Calculated properties

Zn$_{4}$CdSe$_{3}$Te$_{2}$ [R3m, rhombohedral] by optB88-vdW (remark: doubtful: the gap is so narrow that the bands may be crossed or inverted) -> calculated smallest direct gap 0.036 eV
HfTiO4 [Pmn21], (100) surface, 5.9 Å film by PBE -> calculated smallest direct gap 4.150 eV
Hf2ZrSe6 [P-31m], sheet, 3 layers by PBE+D3(BJ) -> calculated smallest direct gap 1.119 eV
ZrO2 [Pca21] by LDA -> calculated smallest direct gap 3.933 eV [observed: ZrO2 (monoclinic, P21/c): smallest direct gap 5.3 eV (electron energy loss spectroscopy)]
rutile HfO2 [P42/mnm], (100) surface, 4.9 Å film by PBE -> calculated smallest direct gap 4.319 eV [observed: bulk HfO2 (phase not stated): smallest direct gap 5.9 eV]
SnHfO$_{4}$ (100) surface [Cmmm, orthorhombic], 16.9 Å slab by PBEsol -> calculated smallest direct gap 1.497 eV
Sc$_{4}$YN$_{5}$ [C2/m, monoclinic] by HSE06 -> calculated smallest direct gap 1.880 eV
HfSnS4 [Imma], (110) surface, 10.3 Å film by HSE06@PBE -> calculated smallest direct gap 1.981 eV